{"compound": "ZnAl2Se2S2", "space_group": "#5", "method": "r²SCAN", "volume [Å^3/atom]": 23}
{"compound": "La2Ag2O2TeSe", "space_group": "#99", "method": "r²SCAN", "volume [Å^3/atom]": 21}
{"compound": "gamma-BaP2O6", "method": "r²SCAN", "volume [Å^3/atom]": 14, "measured": "volume = 13.94 Å³/atom (diffraction)"}
{"compound": "Sr(NH2)2", "space_group": "#141", "method": "r²SCAN", "volume [Å^3/atom]": 12, "measured": "volume = 11.58 Å³/atom (diffraction)"}
{"compound": "Ba2LaCu2NbO8", "space_group": "#140", "method": "r²SCAN", "volume [Å^3/atom]": 14}
{"compound": "Ag8OF6", "space_group": "#148", "method": "r²SCAN", "volume [Å^3/atom]": 15}
{"compound": "Cu2MgSiTe3S", "space_group": "#8", "method": "r2SCAN+rVV10", "volume [Å^3/atom]": 25}
{"compound": "AuCrTe4", "space_group": "P2/m", "method": "r2SCAN+rVV10", "volume [Å^3/atom]": 28}
{"compound": "Ba2HfO4", "space_group": "Pbam", "method": "r²SCAN", "volume [Å^3/atom]": 17}
{"compound": "CdI2-type CoBr2", "method": "r2SCAN+U+rVV10", "volume [Å^3/atom]": 25}
{"compound": "EuBi2O4Cl", "space_group": "#123", "method": "r²SCAN", "volume [Å^3/atom]": 17, "measured": "volume = 16.82 Å³/atom (diffraction)"}
{"compound": "Sr5Cu2O8", "space_group": "#139", "method": "r²SCAN", "volume [Å^3/atom]": 14}
{"compound": "La2InO2", "space_group": "#139", "method": "r²SCAN", "volume [Å^3/atom]": 24}
{"compound": "SrMg3(CO3)4", "space_group": "R32", "method": "r²SCAN", "volume [Å^3/atom]": 10}
{"compound": "Tb6RhBr10", "space_group": "#2", "method": "r2SCAN+rVV10", "volume [Å^3/atom]": 31}
{"compound": "natroxalate (Na2C2O4)", "method": "r²SCAN", "volume [Å^3/atom]": 12, "measured": "volume = 11.71 Å³/atom (140 K, diffraction)"}
{"compound": "Be2Si2As3P", "space_group": "#5", "method": "r²SCAN", "volume [Å^3/atom]": 18}
{"compound": "CuMgO2", "space_group": "#67", "method": "r²SCAN", "volume [Å^3/atom]": 9}
{"compound": "RbLi2(BH4)3", "space_group": "#180", "method": "r²SCAN", "volume [Å^3/atom]": 10}
{"compound": "Al2MoF9", "space_group": "#164", "method": "r2SCAN+U", "volume [Å^3/atom]": 13}
{"compound": "Ba2LaSbO6", "space_group": "R-3", "method": "r²SCAN", "volume [Å^3/atom]": 16}
{"compound": "Cs2Hg3I8·H2O", "space_group": "#8", "method": "r2SCAN+rVV10", "volume [Å^3/atom]": 36, "measured": "volume = 36.67 Å³/atom (296 K, diffraction)"}
{"compound": "Na2CrCl4", "space_group": "#14", "method": "r2SCAN+U", "volume [Å^3/atom]": 23, "measured": "volume = 22.69 Å³/atom (diffraction)"}
{"compound": "BaTiO3", "space_group": "#20", "method": "r²SCAN", "volume [Å^3/atom]": 13, "measured": "BaTiO3 (R3m): volume = 12.84 Å³/atom (diffraction)"}
{"compound": "RbMgBO3", "space_group": "#198", "method": "r²SCAN", "volume [Å^3/atom]": 14}
{"compound": "Sr4SbPO", "space_group": "#107", "method": "r2SCAN+rVV10", "volume [Å^3/atom]": 28}
{"compound": "Nd5As2O10Cl", "space_group": "#12", "method": "r²SCAN", "volume [Å^3/atom]": 16}
{"compound": "double perovskite Ba2LuSbO6", "method": "r²SCAN", "volume [Å^3/atom]": 15}
{"compound": "In2Te3", "space_group": "#109", "method": "r2SCAN+rVV10", "volume [Å^3/atom]": 40, "measured": "In2Te3 (F-43m): volume = 35.18 Å³/atom (diffraction)"}
{"compound": "LiCo5S8", "space_group": "F-43m", "method": "r²SCAN", "volume [Å^3/atom]": 15}
{"compound": "NaP", "space_group": "P212121", "method": "r²SCAN", "volume [Å^3/atom]": 21, "measured": "volume = 21.60 Å³/atom (diffraction)"}
{"compound": "RuSbO4", "space_group": "#109", "method": "r²SCAN", "volume [Å^3/atom]": 11}